Simulation summary

We ran HSE on the (0 0 1) surface plane of NbMn4P2 in #136 (7.2 Å thick film) (remark: doubtful: it includes the strain energy of another functional's geometry) and found that its surface energy is 2.82 J/m2.
When MgI2 (P-3m1) is measured, the volume is 34.18 Å³/atom (150 K, diffraction). We ran HSE06+D3 on MgI2 in R-3m and found that its volume is 35.3 Å³/atom.
We ran r2SCAN+D3(BJ) on S substituting for F (next to 1 Zn) in Fr2ZnF4 in I4/mmm (1 in 20) (remark: doubtful: it includes the strain energy of another functional's geometry) and found that its substitution energy is 5.50 eV.
When a thin film exposing the (010) face of CuP4 (≈7-Å-thick layer) is calculated with r²SCAN, the work function is 5.18 eV.